Calculated properties

SnPBr in P41, no. 76 / GGA-PBEsol / calculated smallest direct gap: 0.80 eV
HfAl2O5 in Cmcm, no. 63 / r²SCAN0 / calculated smallest direct gap: 8.08 eV / mass density: 5.96 g/cm³ / energy above the convex hull of competing phases: 108 meV per atom
NiSr2NaCl3 in P4/mmm, no. 123 / HSE / calculated smallest direct gap: 1.80 eV / calculated Eg^SOC: 1.80 eV
Sc3CsO5 in P-6m2, no. 187 / r²SCAN / calculated smallest direct gap: 3.87 eV
Li15CuNi4P8O32 in P1, no. 1 / r²SCAN+U / calculated smallest direct gap: 1.89 eV
WYO4 in Cmmm, no. 65 / r²SCAN+U / calculated smallest direct gap: 2.47 eV
La5CaSi12ON21 in P1, no. 1 / HSE / calculated smallest direct gap: 4.45 eV / mass density: 4.60 g/cm³ / energy above the convex hull of competing phases: 14 meV per atom
Y2MgPo4 in Pnma / HSE / calculated smallest direct gap: 1.59 eV
RbScTe2 in R-3m / HSE / calculated smallest direct gap: 2.03 eV / calculated Eg^SOC: 1.20 eV
Zn2SiO4 phase II / HSE / calculated smallest direct gap: 4.83 eV [experiment: Zn2SiO4 (willemite, R-3): band gap = 5.4 eV]
Sb2O5 in Pnn2, no. 34 / HSE / calculated smallest direct gap: 2.66 eV / calculated Eg^SOC: 2.66 eV / mass density: 6.37 g/cm³ / energy above the convex hull of competing phases: 55 meV per atom [experiment: Sb2O5 (C2/c): density = 6.7 g/cm³; Sb2O5 (phase not stated): band gap = 3.0 eV (anodic passive film on the metal)]
BaSiAs2 in I-42d / HSE / calculated smallest direct gap: 1.22 eV / calculated Eg^SOC: 1.21 eV / mass density: 4.83 g/cm³ / energy above the convex hull of competing phases: 26 meV per atom
Sr2BaAs2S6 in Cc, no. 9 / HSE / calculated smallest direct gap: 3.05 eV
Na2S in Pnma / HSE / calculated smallest direct gap: 3.23 eV
Mg3Se2S in P63/mmc, no. 194 / HSE / calculated smallest direct gap: 3.58 eV
TaFeO4 in I41md, no. 109 / r²SCAN+U / calculated smallest direct gap: 2.60 eV
3R-WS2 in R3m, no. 160 / HSE / calculated smallest direct gap: 2.36 eV [experiment: smallest direct gap = 2.06 eV (3R, 77 K, A exciton transition energy, exciton binding not added)]
kesterite ZnAg2SiSe4 / HSE / calculated smallest direct gap: 2.01 eV
Bi2AgO6 in C2/m, no. 12 / HSE / calculated smallest direct gap: 1.09 eV
PbCa2O4 in Pbam, no. 55 / HSE / calculated smallest direct gap: 3.02 eV / calculated Eg^SOC: 2.76 eV [experiment: optical gap = 2.94 eV (from a Tauc plot, at an unstated temperature, by diffuse reflectance, on a powder)]
ordered Mg0.25Cd0.75S in Cmcm, no. 63 / HSE / calculated smallest direct gap: 2.83 eV / calculated Eg^SOC: 2.81 eV
ScIn3S6 in R3 / HSE / calculated smallest direct gap: 2.43 eV
HfInCuS4 in Imma, no. 74 / HSE / calculated smallest direct gap: 1.26 eV / calculated Eg^SOC: 1.25 eV
8H-ZnS in P63mc, no. 186 / HSE / calculated smallest direct gap: 3.39 eV [experiment: band gap = 3.83 eV (8H)]